First-principles data

strontium hexafluorogermanate [Fm-3m, cubic], (1 1 0) surface plane, thickness t = 8.9 Å
functional: GGA-PBEsol
surface energy: 0.55 J/m2

Co2SrGeN [Cmcm, orthorhombic], (1 0 0) surface plane, thickness t = 5.8 Å
functional: r²SCAN
work function: 3.69 eV

CrVNb2 [C2, monoclinic]
functional: r²SCAN
transverse speed of sound in a polycrystal: 2.364 km/s
elastic Debye temperature: 321.1 K

W3TaS2Se6 [P-6m2, hexagonal], neutral S-on-Se antisite (site 2 of 3), 48-atom supercell, referenced to the pure elements
functional: PET-OMAD-S (machine-learned potential)
remark: doubtful: it includes the strain energy of another functional's geometry
formation energy: -0.41 eV

In2GaAl2Sb5 [I-4m2]
functional: GGA-PBEsol
elastic constant C33: 71.62 GPa
elastic constant C44: 32.09 GPa
Poisson's ratio (Hill average): 0.278
Vickers hardness (empirical estimate): 3.842 GPa
longitudinal speed of sound in a polycrystal: 4.019 km/s
transverse speed of sound in a polycrystal: 2.229 km/s

Sr2CdO3 [Immm], (001) surface, 10.4 Å film
functional: HSE
theoretical band gap: 2.19 eV

zircon-type scandium vanadate, O-site Se, 1 out of 24
functional: DFT-LDA
theoretical widest gap near the Fermi level: 1.690 eV
theoretical gap between filled and empty levels: 1.690 eV
experiment: undoped ScVO4 (I41/amd): optical gap 3.49 eV (77 K, lowest band of the luminescence excitation spectrum)

In3PtSc4 [P4/mmm, tetragonal]
functional: AM05
density of states within about 0.2 eV of the Fermi level: 0.791 states/eV per atom

gadolinium oxychloride [P4/nmm, tetragonal], (1 0 0) surface plane, thickness t = 5.8 Å
functional: HSE
electron affinity: 1.51 eV

Ni3Fe7 [C2/m, monoclinic], (1 0 0) surface plane, thickness t = 6.3 Å
functional: HSE
density of states within about 0.2 eV of the Fermi level: 0.369 states/eV per atom
largest spin moment on one atom: 3.373 μB

Nb2TiZrN4 [P3m1, trigonal], neutral missing Ti atom, cell size N_atoms = 32
functional: TM
density of states within about 0.4 eV of the Fermi level: 0.337 states/eV per atom

AlAuLa [Imm2, orthorhombic]
functional: r2SCAN+SOC
density of states within about 0.4 eV of the Fermi level: 0.540 states/eV per atom